Computed values

Rb₂NaSbCl₆ (space group I4/m)
functional: r2SCAN+rVV10
quadrupole coupling of ¹²¹Sb: 0.61 mm/s

CsP (space group P2₁2₁2₁)
functional: r2SCAN+rVV10
density: 4.00 g/cm³
energy above competing phases: 14 meV/atom
cohesive energy: 2.74 eV/atom

DyOBr (space group P4/nmm)
functional: r2SCAN+D4
static dielectric constant: 12

Ba₂NiTiO₅ (space group P4/mmm)
functional: r2SCAN+rVV10
volume: 14 Å³/atom

Mg₅CuAg₃ (space group P3̄1m)
functional: r2SCAN, from the optical spectrum
plasma energy of the free electrons: 6.98 eV

Hf₃Tc₂Zn (space group P3̄m1)
functional: r2SCAN
volume: 17 Å³/atom

ReO3-type calcium hexafluorozirconate, temperature: 300
functional: PET-MAD, anharmonic (SCPH), static frequency at 300 K, on a structure that the potential relaxed and DFT didn't
static frequency of the lowest optical mode at Γ at 300 K by SCPH in a learned potential: 27 cm⁻¹

CsVTeO₆ (space group Ima2)
functional: HSE06
static dielectric constant: 24

HgZn2S3 (space group Imm2)
functional: r2SCAN+rVV10
lowest optical vibration at Γ: 38 cm⁻¹
highest vibration at Γ, with the longitudinal shift: 345 cm⁻¹

CsBiTa₂O₇ (space group Pmc2₁)
functional: HSE06
theoretical band gap: 4.7 eV

LiPbIO₆ (space group P3̄1c), temperature: 300
functional: Boltzmann equation in PET-MAD, on a structure that the potential relaxed and DFT didn't
mean lattice thermal conductivity at 300 K by the Boltzmann equation in a learned potential: 9.08 W/(m K)
lattice thermal conductivity in its best direction at 300 K by the Boltzmann equation in a learned potential: 11.63 W/(m K)
lattice thermal conductivity in its worst direction at 300 K by the Boltzmann equation in a learned potential: 7.80 W/(m K)
ratio of the best direction's lattice thermal conductivity to the worst's at 300 K by the Boltzmann equation in a learned potential: 1.49
mean lattice thermal conductivity with one isotope of each element at 300 K by the Boltzmann equation in a learned potential: 9.10 W/(m K)
mean width of the phonons, as a share of their frequency, at 300 K by the Boltzmann equation in a learned potential: 1.9 %

Li3RhHg4 (space group Im-3m)
functional: PBEsol, at 300 K with vibrations
volume at 300 K with vibrations by PBEsol: 16.87 Å³ per atom

BaNb₂V₂O₁₀ (space group R3̄m)
functional: r2SCAN
remark: the magnetic order is undecided
largest atomic moment: 0.49 μB
magnetisation: 0.10 T
size of the spin polarisation at Fermi level: 98 %
lead of parallel spins over the best other order: 0.0 meV per magnetic atom

layered alpha-lithium aluminate
functional: PBEsol, at 300 K with vibrations
volume at 300 K with vibrations by PBEsol: 8.21 Å³ per atom
measured: LiAlO2 (P41212): volume 10.43 Å³/atom (345 K, diffraction)

LiSc₂O₃ (space group Cmmm)
functional: r2SCAN
formation energy: -3.2 eV/atom

Sc₃AsO₆ (space group I2₁3)
functional: r2SCAN+D4
theoretical band gap: 2.5 eV

NaCdP (space group P4/nmm)
functional: r2SCAN
electronic permittivity: 8.84
lowest optical vibration at Γ: 85 cm⁻¹
highest vibration at Γ, with the longitudinal shift: 293 cm⁻¹
mean frequency of the polar vibrations: 140 cm⁻¹

MgAl₄S₇ (space group P6₃)
functional: a learned potential, on a structure that the potential relaxed and DFT didn't
volume by a learned potential, on a structure that it relaxed and DFT didn't: 20.51 Å³ per atom
formation energy by a learned potential, on a structure that it relaxed and DFT didn't: -1.243 eV per atom
energy above rivals by a learned potential, on a structure that it relaxed and DFT didn't: 166 meV per atom

ScB (space group P63/mmc)
functional: a learned potential, which relaxed it where DFT didn't
volume, as a learned potential alone relaxes it: 13.54 Å³ per atom
formation energy, as a learned potential alone relaxes it: -0.636 eV per atom
energy above rivals, as a learned potential alone relaxes it: 29 meV per atom

Mg₂Pt₄Si (space group I4/mmm)
functional: r2SCAN
resistivity at 300 K of a square wire 8 nm wide in r2SCAN: 18.2 μΩ cm

Li₆MgBr₆Cl₂ (space group Cm)
functional: r2SCAN
net magnetic moment: 0.0 μB/atom

K5Br7 (space group C2/m)
functional: HSE06
theoretical least direct gap: 3.32 eV

InAlS₃ (space group Cc)
functional: HSE06+D3
theoretical band gap: 2.8 eV

LiAlC (space group P6₃mc)
functional: HSE06
theoretical least direct gap: 3.90 eV

BaCdSbF (space group P4/nmm)
functional: Boltzmann equation in r2SCAN+rVV10
mean lattice thermal conductivity at 300 K by the Boltzmann equation in r2SCAN: 2.51 W/(m K)

γ-bismuth tungstate
functional: G0W0 with spin-orbit coupling
theoretical band gap: 3.7 eV

K₂NbO₃(OH) (space group P2₁)
functional: r2SCAN
density: 3.70 g/cm³
energy above competing phases: -11 meV/atom
cohesive energy: 5.01 eV/atom

RbGaCr2O8 (space group C2/m)
functional: HSE06
theoretical band gap: 3.8 eV

ThSiTe (space group P4/nmm)
functional: r2SCAN+rVV10
formation energy: -1.0 eV/atom

Ag2ZnSiO4 (space group Pc)
functional: r2SCAN
mean electron effective mass: 0.36 m_e

K2PtO3 (space group C2/m)
functional: HSE06
theoretical least direct gap: 2.66 eV

LaAsS (space group Pnma)
functional: r2SCAN
formation energy: -1.9 eV/atom